Simulation summary

With DFT-r2SCAN, we obtain for Zn4S3Te [Cm] an a-axis lattice constant of 14.61 Å, a cell length b of 3.944 Å, a lattice parameter c of 6.804 Å, a ρ_calc of 4.644 g/cc, an average nearest-neighbor distance ⟨dNN⟩ of 2.376 Å and an angle β between the conventional lattice vectors a and c of 117.7 degrees.
With DFT-r2SCAN, we obtain for MgZrN2 (magnesium zirconium nitride) [R-3m] an a-axis lattice constant of 3.212 Å, a lattice parameter c of 15.37 Å, a ρ_calc of 5.207 g/cc, an average nearest-neighbor distance ⟨dNN⟩ of 2.238 Å, a min. Zr–1NN distance of 2.222 Å and a longest Zr bond length in the first coordination shell of 2.222 Å.
With r2SCAN+D3(BJ), we obtain for Se [C2/m] (P = 2 GPa) an a-axis lattice constant of 11.04 Å, a cell length b of 7.640 Å, a lattice parameter c of 5.429 Å, a ρ_calc of 5.030 g/cc, an average nearest-neighbor distance ⟨dNN⟩ of 2.154 Å and a min. Se–1NN distance of 2.152 Å. In the lab, Se (hexagonal (metallic), P3121) at ambient pressure shows a density of 4.79 g/cm³.
With DFT-r2SCAN, we obtain for A-type La2O3 (uniaxial strain ∥ [11-20]: -3%) an a-axis lattice constant of 3.966 Å, a lattice parameter c of 6.181 Å, a ρ_calc of 6.598 g/cc, an average nearest-neighbor distance ⟨dNN⟩ of 2.419 Å, a min. La–1NN distance of 2.358 Å and a longest La bond length in the first coordination shell of 2.855 Å. Measurements on unstrained La2O3 (D5_2 type, P-3m1) find a = 3.94, c = 6.14 Å. Measurements on unstrained La2O3 (hexagonal, P-3m1) find a density of 6.51 g/cm³ (X-ray).
Calculations on CdHgSTe [Cm] with DFT-r2SCAN yield an a-axis lattice constant of 14.64 Å, a cell length b of 4.425 Å, a lattice parameter c of 7.594 Å, a ρ_calc of 6.490 g/cc, an average nearest-neighbor distance ⟨dNN⟩ of 2.621 Å and an angle β between the conventional lattice vectors a and c of 100.6 degrees.
With DFT-r2SCAN, we obtain for kesterite-type Cu2ZnSnS4 an a-axis lattice constant of 5.414 Å, a lattice parameter c of 10.82 Å, a ρ_calc of 4.601 g/cc, an average nearest-neighbor distance ⟨dNN⟩ of 2.322 Å and a shortest distance between tin and a neighbouring atom of 2.439 Å. As measured, it has a = 5.42, c = 10.892 Å (tetragonal) and a density of 4.61 g/cm³ (tetragonal).
Calculations on KNbO3 [Amm2] (+0.8% biaxial strain in the (010) plane) with DFT-r2SCAN yield an a-axis lattice constant of 3.998 Å, a cell length b of 5.691 Å, a lattice parameter c of 5.788 Å, a ρ_calc of 4.540 g/cc, an average nearest-neighbor distance ⟨dNN⟩ of 2.078 Å and a min. O–1NN distance of 1.871 Å. In experiments on KNbO3 (Amm2), a = 3.971, b = 5.697, c = 5.72 Å (diffraction, on the paper's own axes). In experiments on unstrained KNbO3 (Amm2), the density is 4.59 g/cm³ (298 K).
Calculations on PbCO2Cl [C2/m] (+2% (010) biaxial strain) with DFT-r2SCAN yield an a-axis lattice constant of 6.049 Å, a cell length b of 5.857 Å, a lattice parameter c of 9.663 Å, a ρ_calc of 5.589 g/cc, an average nearest-neighbor distance ⟨dNN⟩ of 1.840 Å and a min. Pb–1NN distance of 2.482 Å. Measurements on PbCO2Cl (C2/m) find a = 5.941, b = 5.871, c = 9.421 Å (powder X-ray diffraction, on the paper's own axes).
With DFT-PBEsol, we obtain for HfNi2Si2 (hafnium nickel silicide) [Fmmm] an a-axis lattice constant of 5.248 Å, a cell length b of 5.251 Å, a lattice parameter c of 9.598 Å, a ρ_calc of 8.841 g/cc, an average nearest-neighbor distance ⟨dNN⟩ of 2.365 Å and a mean Hf–neighbor distance (16 nearest neighbors) of 2.949 Å.
With r2SCAN+rVV10, we obtain for CaTlSeCl [R3m] an a-axis lattice constant of 4.152 Å, a lattice parameter c of 23.52 Å, a ρ_calc of 5.093 g/cc, an average nearest-neighbor distance ⟨dNN⟩ of 2.895 Å and a mean Se–neighbor distance (6 nearest neighbors) of 2.977 Å.
With DFT-PBEsol, we obtain for MgSc2O (magnesium scandium oxide) [R3m] an a-axis lattice constant of 3.204 Å, a lattice parameter c of 22.93 Å, a ρ_calc of 3.181 g/cc and an average nearest-neighbor distance ⟨dNN⟩ of 2.446 Å.
Calculations on 27R-SiC (-0.8% (0001) biaxial strain) with DFT-r2SCAN yield an a-axis lattice constant of 3.053 Å, a lattice parameter c of 68.10 Å, a ρ_calc of 3.269 g/cc, an average nearest-neighbor distance ⟨dNN⟩ of 1.873 Å, a min. Si–1NN distance of 1.872 Å and a longest Si bond length in the first coordination shell of 1.892 Å. In experiments on unstrained SiC (27R, R3m), a = 3.073, c = 67.86 Å and the density is 3.21 g/cm³.
Calculations on the Zr-Co-Ir-In compound Zr2CoIr3In2 [C222] (+2% (010) biaxial strain) with DFT-r2SCAN yield an a-axis lattice constant of 6.224 Å, a cell length b of 7.002 Å, a lattice parameter c of 6.227 Å, a ρ_calc of 12.82 g/cc, an average nearest-neighbor distance ⟨dNN⟩ of 2.801 Å and a min. Ir–1NN distance of 2.789 Å.
Calculations on Cs2PbSe2O8 [R-3m] with DFT-r2SCAN yield an a-axis lattice constant of 5.896 Å, a lattice parameter c of 23.30 Å, a ρ_calc of 5.392 g/cc, an average nearest-neighbor distance ⟨dNN⟩ of 1.911 Å and a mean Se–neighbor distance (4 nearest neighbors) of 1.652 Å.
Calculations on Ca3GaO (calcium gallium oxide) [Pm-3m] with DFT-r2SCAN yield an a-axis lattice constant of 4.774 Å, a ρ_calc of 3.144 g/cc, an average nearest-neighbor distance ⟨dNN⟩ of 2.585 Å, a min. Ga–1NN distance of 3.376 Å and a longest Ga bond length in the first coordination shell of 3.376 Å.
With DFT-r2SCAN, we obtain for Cu2InGaSe2S2 [Fmm2] an a-axis lattice constant of 7.822 Å, a cell length b of 7.907 Å, a lattice parameter c of 11.08 Å, a ρ_calc of 5.172 g/cc, an average nearest-neighbor distance ⟨dNN⟩ of 2.353 Å and a min. Se–1NN distance of 2.417 Å.